Calculations on Co4HfZrSi4 (Cmmm) with r2SCAN yield a density of states within about 0.4 eV of the Fermi level of 0.479 states/eV per atom.
Calculations on PdPt3 (Pm-3m) with r2SCAN (remark: doubtful: the average over energy may be far from the value at the Fermi level itself, and can even change the other way) yield a density of states within about 0.4 eV of the Fermi level of 1.452 states/eV per atom.
Calculations on face-centered cubic elemental lead with PBEsol (remark: doubtful) yield a density of states within about 0.4 eV of the Fermi level of 0.535 states/eV per atom.
Calculations on TaNbIr6 (Fm-3m) with PBEsol yield a density of states within about 0.4 eV of the Fermi level of 0.408 states/eV per atom, a shear modulus (Hill average) of 229.7 GPa, a Young's modulus (Hill average) of 566.5 GPa, a highest zone-centre vibration of the computed cell of 219.8 cm⁻¹, an energy of mixing from TaIr3 and NbIr3 in the Pm-3m structure of 0.023 meV/atom and a Poisson's ratio (Hill average) of 0.233.
With r2SCAN+rVV10, we obtain for Zr2Ir (I4/mcm) a density of states within about 0.4 eV of the Fermi level of 0.979 states/eV per atom.
With PBEsol, we obtain for α-molybdenum diboride (P6/mmm) a density of states within about 0.4 eV of the Fermi level of 0.464 states/eV per atom, a shear modulus (Hill average) of 174.2 GPa, a Young's modulus (Hill average) of 442.5 GPa, an elastic constant C11 of 626.0 GPa, an elastic constant C12 of 140.5 GPa and an elastic constant C13 of 236.6 GPa. In experiments on MoB2 (phase not stated), the Young's modulus is 569 GPa.
With PBEsol, we obtain for Mg3PbS4 (Pm-3m) a density of states within about 0.4 eV of the Fermi level of 0.032 states/eV per atom, a shear modulus (Hill average) of 43.02 GPa, a Young's modulus (Hill average) of 107.2 GPa, a highest zone-centre vibration of the computed cell of 259.3 cm⁻¹, an energy of mixing from PbS and MgS in the Fm-3m structure of 147.0 meV/atom and a Poisson's ratio (Hill average) of 0.245.
Calculations on nickel diarsenide (Pa-3) (lattice parameters set to PtAs2 values) with WC yield a density of states within about 0.4 eV of the Fermi level of 0.393 states/eV per atom.
With AM05, we obtain for vanadium metal (Im-3m) a density of states within about 0.4 eV of the Fermi level of 1.627 states/eV per atom.
Calculations on SnWO4 (I41md) with RPBE yield a density of states within about 0.4 eV of the Fermi level of 0.433 states/eV per atom.
Calculations on fcc La (Fm-3m) with PBEsol yield a density of states within about 0.4 eV of the Fermi level of 1.628 states/eV per atom.
With WC+SOC, we obtain for Ag (Fm-3m) a density of states within about 0.4 eV of the Fermi level of 0.292 states/eV per atom.
With r2SCAN, we obtain for BaCd3O4 (Pm-3m) (remark: doubtful) a density of states within about 0.4 eV of the Fermi level of 0.077 states/eV per atom.
With PBEsol, we obtain for ZrTaC2 (P4/mmm) (1 + 1 superlattice) (remark: doubtful) a density of states within about 0.4 eV of the Fermi level of 0.278 states/eV per atom.
With revTPSS, we obtain for Y3Ag2Ir (P-3m1) a density of states within about 0.4 eV of the Fermi level of 0.645 states/eV per atom.
With SCAN, we obtain for Ru2TiAl (P4/mmm) a density of states within about 0.4 eV of the Fermi level of 0.556 states/eV per atom.
With PBE, we obtain for HfTaB4 (Pmmm) a density of states within about 0.4 eV of the Fermi level of 0.238 states/eV per atom and an energy of mixing from HfB2 and TaB2 in the P6/mmm structure of -5.104 meV/atom.
Calculations on α-wolfram with PBEsol yield a density of states within about 0.4 eV of the Fermi level of 0.496 states/eV per atom, a shear modulus (Hill average) of 156.5 GPa, a Young's modulus (Hill average) of 404.7 GPa, an elastic constant C11 of 546.2 GPa, an elastic constant C12 of 215.2 GPa and an elastic constant C44 of 150.8 GPa. When it is measured, the shear modulus is 148 GPa (polycrystal, 293 K), the Young's modulus is 406 GPa, the C11 is 501 GPa (cubic, single crystal, 293 K), the C12 is 198 GPa (bcc, single crystal, 298 K) and the C44 is 151 GPa (bcc, single crystal, 298 K).
Calculations on B2 ScAu with rSCAN yield a density of states within about 0.4 eV of the Fermi level of 0.728 states/eV per atom.
Calculations on rock-salt ZrN (Fm-3m) with PBEsol yield a density of states within about 0.4 eV of the Fermi level of 0.321 states/eV per atom, a Drude plasma energy (mean over directions) of 8.924 eV and a resistivity times mean free path, ρλ (mean over directions) of 6.580 10⁻¹⁶ Ω m². In experiments on ZrN (Fm-3m), the plasma energy is 7.66 eV (film, 295 K, Drude-Lorentz fit to published optical spectra).
Calculations on VW (Pm-3m) with AM05 yield a density of states within about 0.4 eV of the Fermi level of 0.870 states/eV per atom.
Calculations on Ag3Ir (Pm-3m) with vdW-DF-cx yield a density of states within about 0.4 eV of the Fermi level of 0.750 states/eV per atom.
With LDA, we obtain for TiVRu2 (Fm-3m) (remark: doubtful) a density of states within about 0.4 eV of the Fermi level of 0.892 states/eV per atom.
With SCAN, we obtain for CaSTe4 (Cmcm) a density of states within about 0.4 eV of the Fermi level of 0.327 states/eV per atom.